DFT-PBE gives the (100) surface of matlockite-type BaFI (space group P4/nmm) (4.6 Å film) a theoretical minimum vertical band gap of 4.545 eV. DFT-PBEsol predicts that V_Sn^× (next to 4 Ge) in Sn2Ge5Si (space group P3m1) (32-atom host supercell) has a theoretical energy of the lowest unoccupied state relative to the highest occupied state of 0.000 eV. SevenNet-0 (machine-learned potential) predicts that O substituting for C (site 2 of 6) in Hf2Ta3NbC6 (space group Pm) (1 in 12) has a substitution energy E_sub of -2.90 eV. As measured, TiO2 (rutile, P42/mnm) has an electron affinity of 4 eV (single crystal, derived from Au barrier height, assuming effective mass 9 m0, Au Schottky barrier). DFT-r2SCAN gives the (1 0 0) facet of rutile titanium dioxide (space group P4_2/mnm) (9.2 Å thin film) an EA of 5.27 eV. DFT-PBEsol predicts that a (110) film of GeNiSi (thickness ~8 Å, Ti replacing the outermost Si atoms) has an average nearest-neighbor distance ⟨dNN⟩ of 2.335 Å, a vertical distance between the top and bottom atoms of 6.154 Å and a distance from a substituent to the closest unsubstituted atom of the slab of 2.435 Å. In the lab, Zr (α (hcp), P63/mmc) shows a mean surface energy of 1.9 J/m². DFT-r2SCAN predicts that the (0 0 1) facet of fcc zirconium (4.5 Å thin film) has a surface energy per unit area of 1.34 J m-2. DFT-PBEsol predicts that V_Hf^× in HfZrSi2 (space group Pmn2_1) (32-atom host supercell) has a DOS near EF (about ±0.4 eV) of 0.379 states/eV per atom. PET-OMat-S (machine-learned potential) gives Mn3CuAs2 (space group P4mm) a formation energy from the elements of -0.16 eV atom⁻¹. r2SCAN+D3(BJ)-ATM gives the (11-20) surface of LiGeSi (space group R3m) (7.7 Å film) an E_vac − EF of 3.51 eV. DFT (LDA) predicts that the (1 1 0) facet of zircon-type ZrSiO4 (9.3 Å thin film) has an IP of 8.10 eV. DFT-r2SCAN predicts that V_K^× in perovskite potassium magnesium fluoride (40-atom host supercell) has a mean outward relaxation of the nearest neighbours around the defect of 0.068 Å and a largest atomic shift in the host crystal of 0.068 Å. DFT (LDA) predicts that Co3NiSi2 (space group Pm) has a magnetization M of 0.19 μB per atom. DFT-PBE predicts that the (1 1 1) facet of Co3Mn (space group Pm-3m) (3.9 Å thin film) (remark: doubtful) has an E_vac − EF of 4.84 eV. DFT-r2SCAN predicts that the (1 1 0) facet of L10 PdAu (10.0 Å thin film) has a theoretical VBM–CBM gap of 0.00 eV. DFT-r2SCAN predicts that Mo_Ta in TiTaSi2 (space group P-6m2) (1-in-9 replacement) (remark: doubtful) has a substitution energy E_sub of 0.16 eV. DFT-PBE predicts that MgY2 (space group R32) has a DOS near EF (about ±0.4 eV) of 1.342 states/eV per atom. DFT-PBE gives the (11-20) surface of RbAsF6 (space group R-3) (7.8 Å film) a surface energy per unit area of 0.07 J m-2. In the lab, PbMoO4 (I41/a) shows a volume of 14.90 Å³/atom (diffraction). PET-MAD-S 1.6 (machine-learned potential) predicts that scheelite-type lead molybdate has a volume per atom of 14.9 Å^3/atom. MACE-MPA-0 (machine-learned potential) gives HfZr2TiO8 (space group I-42m) a mixing enthalpy with respect to I-42m Zr3TiO8 and I-42m Hf3TiO8 of -0.019 meV/atom. DFT (LDA) predicts that the (11-20) facet of GaAlPSb (space group R3m) (8.2 Å thin film) has a surface energy per unit area of 0.66 J m-2. HSE03 gives the (11-20) surface of Cd2PCl (space group P3m1) (8.6 Å film) an IP of 5.60 eV. DFT (LDA) gives WHfS2Se2 (space group P3m1) a DOS near EF (about ±0.4 eV) of 0.203 states/eV per atom. DFT-PBEsol predicts that Sc4GaN5 (space group C2/m) has a min. optical phonon freq. at Γ (imag. as negative) of 116.6 cm-1. In the lab, Ag (fcc (A1), Fm-3m) shows a work function of 4.5 eV. DFT-PBEsol predicts that the (0001) facet of 4H hexagonal silver (7.0 Å thin film) (remark: doubtful: the k-mesh, or the interpolation on it, may be too coarse) has an E_vac − EF of 4.74 eV.